First-principles data

With r2SCAN, we obtain for rhombohedral Ti$_{5}$VFe$_{4}$ (R$\bar{3}$m) (remark: the magnetic order is undecided) a total magnetic moment per atom of 0.27 μ_B/atom.
Calculations on cubic Zn$_{2}$Ge$_{3}$O$_{8}$ (P4$_{3}$32) with r2SCANh (remark: without LO-TO splitting) yield an ω$_{max}$(Γ) of 790 cm^-1.
With rev-vdW-DF2, we obtain for orthorhombic Pr$_{2}$Ga (Pnma) a crystallographic density D$_{x}$ of 6.89 g/cm^3, a decomposition energy (negative if stable) of 10 meV/atom and a density of states at the Fermi level of 0.98 per eV per atom.
With linear response in r2SCAN, we obtain for cubic La$_{2}$Rh$_{6}$B (Fm$\bar{3}$m) a total EPC strength of 0.39.
With r2SCAN, we obtain for cubic Sc$_{4}$OsPt$_{3}$ (Im$\bar{3}$m) a volume of 17.3 Å³ per atom.
With r2SCAN, we obtain for B-type Ho$_{2}$O$_{3}$ a bulk modulus B of 165 GPa. Measurements on Ho2O3 (Ia-3) find a bulk modulus of 155 GPa (powder, equation of state).
With HSE06 with independent particles, at long wavelengths, we obtain for Cu2MgSiTe4 (I-42m) a zero-frequency IPA birefringence from the HSE06 band structure of 0.105 and a static refractive index (HSE06, independent-particle approximation) of 2.81.
With r2SCAN, we obtain for a monoclinic LaAu$_{3}$Si$_{2}$(20$\bar{1}$) slab (C2/m) a vacuum work function of 4.12 eV.
With HSE06+D3, we obtain for hexagonal AlTe (P6$_{3}$/mmc) an E$_{f}$ of -0.39 eV/atom.
With r2SCAN, we obtain for the (103) surface of Ba10Sb4O3 (I4/mmm) a vacuum work function of 2.25 eV.
Calculations on the (010) surface of CoPd2Te2 (Ibam) (no spin) with r2SCAN+rVV10 yield a surface formation energy of 0.58 J/m2.
With r2SCAN+U, we obtain for Cu(ClO3)2 (P21) a shear elastic modulus of 12 GPa and a Young's modulus (Y) of 31 GPa.
With r2SCAN, we obtain for orthorhombic BiCu$_{3}$S$_{4}$ (Pmn2$_{1}$) a shear elastic modulus of 16 GPa and a Young's modulus (Y) of 46 GPa.
With r2SCAN+rVV10, we obtain for Sb4O5Br2 (P21/c) a shear elastic modulus of 19 GPa and a Young's modulus (Y) of 48 GPa.
With r2SCAN, we obtain for the (01-11) surface of TaMn3 (P3m1) a surface formation energy of 2.43 J/m2.
With derived from AMSET without the carriers' screening of phonons (r2SCAN's bands fitted to HSE06's, with spin-orbit coupling), and from the phonons' Boltzmann equation (r2SCAN+U), we obtain for double perovskite La$_{2}$MgTiO$_{6}$ a peak p-type ZT at room temperature with the calculated lattice thermal conductivity of 0.0262.
With r2SCAN, we obtain for monoclinic Ca$_{2}$Y$_{2}$Al$_{4}$O$_{11}$ (Cm) a bulk modulus B of 168 GPa.
With r2SCAN+rVV10, we obtain for monoclinic Tl$_{2}$Ca$_{3}$I$_{8}$ (C2/m) an E$_{f}$ of -1.47 eV/atom.
Calculations on trigonal TbAl$_{2}$Ge$_{2}$ (P$\bar{3}$m1) with r2SCAN+rVV10 yield an E$_{f}$ of -0.51 eV/atom.
Calculations on monoclinic Zn$_{3}$Ga$_{2}$Se$_{6}$ (C2) (temperature: 300, grain: 20) with r2SCAN yield a maximum directional lattice thermal conductivity at room temperature from the Boltzmann transport equation with r2SCAN of 7.67 W/(m K), a r2SCAN-BTE orientationally averaged lattice thermal conductivity at room temperature in the isotopically pure limit of 7.63 W/(m K), a four-phonon contribution to the total scattering rate of heat-carrying phonons at room temperature (BTE, r2SCAN) of 8.4 %, a phonon MFP at 50% of cumulative κ$_{L}$ at room temperature from the Boltzmann transport equation with r2SCAN of 113.2 nm, a κ$_{ph}$,a (300 K, r2SCAN BTE) of 7.57 W/(m K) and a κ$_{lat}$,b (300 K, BTE, r2SCAN) of 7.27 W/(m K).
With HSE06 with spin-orbit coupling, we obtain for rhombohedral Sb2Se3 (R-3m) a minimum direct gap minus fundamental gap from HSE06 with spin-orbit coupling of 0.00 eV and a spin–orbit lowering of the HSE06 gap E$_{g}$ of 0.13 eV.
With PBEsol's harmonic phonons, and in part a learned potential's expansion of a structure that it relaxed and DFT didn't, we obtain for tetragonal Sc$_{2}$MoO$_{6}$ (P4$_{2}$/mnm) a zero-point vibrational correction to E$_{g}$ of -477 meV, a band gap shift ΔE$_{g}$ at room temperature with respect to the static-lattice value of -525 meV and a bandgap temperature coefficient dE_g/dT at room temperature of -0.437 meV/K.
With r2SCAN, we obtain for monoclinic Ta$_{2}$O$_{2}$(Se$_{2}$O$_{5}$)(SeO$_{3}$)$_{2}$ (Pc) a total magnetic moment per atom of 0.00 μ_B/atom.
With r2SCAN+rVV10, we obtain for rhombohedral Sc$_{2}$BiAs (R$\bar{3}$m) a hyperbolic window width ΔE of 0.00 eV, a chroma C* of 6, a color coordinate L* of 71, a CIE a* of 0.00, a color coordinate b* of -6 and a minimum plasma energy over polarizations of 2.61 eV.